Q: What does mBJ give for Hf1 O9 Pb3 Ti2 [Cmmm]?
A: The calculated bandgap is 2.8 eV.

Q: What does PBE0 give for Ge3 Si1 [P-6m2] (-2% axial strain in the [0001] direction)?
A: The calculated bandgap is 1.2 eV.

Experimentally, PbS0.5Se0.5 (alloy, Fm-3m) has a band gap of 0.33 eV (300 K).
Task: estimate the GGA-PBE result for Pb2 S1 Se1 [Fd-3m].
Answer: calculated bandgap 0.3 eV

Q: What does LAK give for O6 Sn1 Sr2 Ta1 [P4/mmm] (under 3 GPa)?
A: The calculated bandgap is 0.0 eV.

Task: estimate the HSE06@PBE result for Ba2ZrPbO6 [Fm-3m] (-2% biaxial strain in the (001) plane).
Answer: calculated bandgap 3.9 eV

Q: What does HSE06@PBE give for Ge1 Si2 [P-3m1] ((0001)-plane biaxial strain: -1%)?
A: The calculated bandgap is 1.0 eV.

Q: What does GGA-PBEsol give for Cu1 Ni1 [R-3m] (using the IrCu cell parameters)?
A: The calculated bandgap is 0.0 eV.

Experimentally, unstrained MnTe (NiAs type, P63/mmc) has an optical gap of 1.3 eV (approximate value).
Q: What does GGA-PBEsol give for MnTe [P63/mmc] (+2.25% shear strain between [11-20] and [0001])?
A: The calculated bandgap is 0.0 eV.

Q: What does HSE06+D3(BJ) give for an atomically thin sheet of Ga1 In1 Se2?
A: The calculated bandgap is 2.6 eV.

When Li3Sb (P63/mmc) is measured, the band gap is 1.0 eV (hexagonal, n-type photocathode).
Task: estimate the mBJ+SOC result for α-Li3Sb.
Answer: calculated bandgap 0.9 eV

Q: What does r²SCAN give for Ga1 In1 Te2 [I222] (under 1 GPa) (remark: doubtful: the gap is so narrow that the bands may be crossed or inverted)?
A: The calculated bandgap is 0.1 eV.

Task: estimate the TPSS result for B2 Hf1 Ta1 [P4/mmm] (using the HfTaC2 cell parameters).
Answer: calculated bandgap 0.0 eV